DFT results

At the hybrid DFT (HSE06) level, a silicon dopant on a germanium site in Ge1 La1 Ta1 (P4/nmm) (1 out of 8) (remark: doubtful: it includes the strain energy of another functional's geometry) shows a ΔE_sub of 0.03 eV.
According to DFT-LDA, a mercury dopant on a silver site in Ag1 Al1 S2 (P3m1) (1 out of 9) has a theoretical widest band gap in the vicinity of the Fermi level of 0.830 eV and a theoretical highest occupied to lowest unoccupied eigenvalue gap of 0.000 eV. Experiment gives undoped Ag1 Al1 S2 (I-42d) a band gap of 3.13 eV (single crystal, room-temperature gap).
According to optB88-vdW, Ba3 Ge4 (Immm) has a theoretical energy band gap of 0.00 eV.
According to DFT-LDA, a (100)-oriented Al1 Ca1 Ga1 Zn2 surface (I-4m2) (film thickness 8.1 Å) (remark: doubtful) has an E_vac − E_F of 3.67 eV.